Computed values

With DFT (PBEsol), we obtain for Fe3GaN (Pm-3m) an E_form of -0.29 eV per atom.

With PET-OMat-S (machine-learned potential), we obtain for RhRuAl2 (P4/mmm) an atomic volume of 13.5 Å³/atom.

With DFT-LDA, we obtain for FeCoNi2B2 (Fmm2, no. 42) a computed energy gap of 0.00 eV.

With r2SCAN meta-GGA, we obtain for Cu4SnSiO8 (P2/m, no. 10) (-1.5% (001) biaxial strain) (remark: doubtful: the average over energy may be far from the value at the Fermi level itself, and can even change the other way) a density of states N(E) averaged over approximately EF ± 0.4 eV of 0.497 states/eV per atom.

With DFT (PBE), we obtain for a 2D slab of Ga6TeS2Se3 (remark: doubtful) an electron affinity χ of 3.80 eV.

Experiment gives Ni3Pb2S2 (R-3m) a = 5.576, c = 13.658 Å (shandite (β), 298 K) and a density of 8.72 g/cm³ (shandite). Calculations on Ni3Pb2S2 (R-3m, no. 166) with r2SCAN meta-GGA yield a cell parameter a of 5.633 Å, a c of 13.60 Å, a crystallographic density Dx of 8.725 g cm⁻³, an average nearest-neighbor distance ⟨dNN⟩ of 2.349 Å, a minimum first-shell distance around S of 2.167 Å and a first-shell S bond distance (max.) of 2.167 Å.

With DFT (PBEsol), we obtain for AgGaSn (I4mm) an atomic volume of 20.0 Å³/atom.

With HSE06@PBE, we obtain for Ba2LaNbO6 (C2/m, no. 12) a computed energy gap of 4.98 eV.

With DFT (PBEsol), we obtain for HfSiC2 (P3m1, no. 156) an atomic volume of 13.0 Å³/atom.

Experiment gives unstrained Se (P3121) a band gap of 1.8 eV (298 K). With r2SCAN+rVV10, we obtain for trigonal selenium (+1% (0001) biaxial strain) a computed energy gap of 1.13 eV.

Calculations on lanthanum scandate (LaScO3) (P3m1, no. 156) with SevenNet-l3i5+D3(BJ) (machine-learned potential) (remark: without LO-TO splitting) yield a highest optical phonon frequency at Γ of 563 cm-1.

With rev-vdW-DF2, we obtain for SbBN2 (P-62m, no. 189) a crystallographic density Dx of 5.452 g cm⁻³, an average nearest-neighbor distance ⟨dNN⟩ of 1.678 Å, a cell parameter a of 5.437 Å, a c of 5.730 Å and an average distance from the Sb site to its 3 nearest neighbors of 2.167 Å.

With r2SCAN meta-GGA, we obtain for Ti8CN7 (Cmmm, no. 65) (+3% (001) biaxial strain) a cell parameter a of 6.190 Å, a lattice parameter b of 12.39 Å, a c of 4.197 Å, a crystallographic density Dx of 5.087 g cm⁻³, an average nearest-neighbor distance ⟨dNN⟩ of 2.099 Å and a minimum first-shell distance around Ti of 2.099 Å.

With rigid-ion Morse (force field), we obtain for SrCaZrTiO6 (P-42c, no. 112) an atomic volume of 12.7 Å³/atom.

With vdW-DF-cx, we obtain for SnZnO2 (P3m1, no. 156) (remark: doubtful: the gap is so narrow that the bands may be crossed or inverted) a computed direct gap Eg,dir of 0.499 eV.

Calculations on Pb3Zr2TiO9 (Pm, no. 6) (-1.6% (010) biaxial strain) with DFT (PBEsol) yield an atomic volume of 13.6 Å³/atom.

With DFT (PBEsol), we obtain for Ta3Nb3Si4 (Amm2, no. 38) a density of states N(E) averaged over approximately EF ± 0.2 eV of 0.636 states/eV per atom.

Experimentally, unstrained TaGe2 (P6222) has a volume of 15.79 Å³/atom (diffraction). With r2SCAN meta-GGA, we obtain for CrSi2-type tantalum digermanide ([0001] axis strained uniaxially by +1%) an atomic volume of 16.1 Å³/atom.

With MACE-MPA-0 (machine-learned potential), we obtain for CdVN2 (R-3m, no. 166) an atomic volume of 11.0 Å³/atom.

Calculations on CdPtCl6 (R-3m, no. 166) with rev-vdW-DF2 yield a cell parameter a of 10.96 Å, a c of 6.648 Å, a crystallographic density Dx of 3.749 g cm⁻³ and an average nearest-neighbor distance ⟨dNN⟩ of 2.383 Å.

Calculations on Eu2Co4Si3Ge (P4mm, no. 99) with PBE+U yield an atomic volume of 16.3 Å³/atom.

Calculations on NaMn3Fe2O8 (R3m, no. 160) with PBE+U yield a cell parameter a of 6.150 Å and a c of 14.77 Å.

Calculations on In2GaAlS6 (P-6m2, no. 187) with PBE+D3(BJ)-ATM yield an elastic-constant Debye temperature TD of 325.9 K.

Calculations on Li2ZrWO6 (R3) with HSE06@PBE yield a computed energy gap of 4.97 eV.

When ZnSe0.5Te0.5 (alloy, F-43m) is measured, the band gap is 2.3 eV. Calculations on Zn2SeTe (R3m, no. 160) with DFT-LDA yield a computed energy gap of 0.48 eV.

With DFT (PBEsol), we obtain for FeOsBi2I2 (P2/m, no. 10) (remark: doubtful) a magnetization M of 0.09 μ_B/atom.

Calculations on MgRuP2 (R3m) (at 2 GPa) with PET-OMAD-S (machine-learned potential) yield an atomic volume of 19.7 Å³/atom.

With PET-OMat-S (machine-learned potential), we obtain for CaPt2P2 (I4/mmm, no. 139) a frequency of the lowest Γ-point optical mode (negative values denote imaginary frequencies) of -61.24 cm-1.

When BaF2 (Fm-3m) is measured, the smallest direct gap is 11.0 eV (far-UV reflectance). With GW (G0W0@PBE), we obtain for fluorite-type barium fluoride a computed direct gap Eg,dir of 9.551 eV.

Experiment gives Ru (P63/mmc) a bulk modulus of 314 GPa (single crystal, 295 K). Calculations on fcc ruthenium with DFT (PBEsol) yield a bulk elastic modulus of 347 GPa.

With DFT-LDA, we obtain for Y3Sc2InN6 (P2/m, no. 10) (remark: doubtful: it includes the strain energy of another functional's geometry) an E_form of -1.80 eV per atom.

With r2SCAN meta-GGA, we obtain for K3NaCr2O8 (P-3m1, no. 164) (at p = 4.5 GPa) a computed energy gap of 3.06 eV.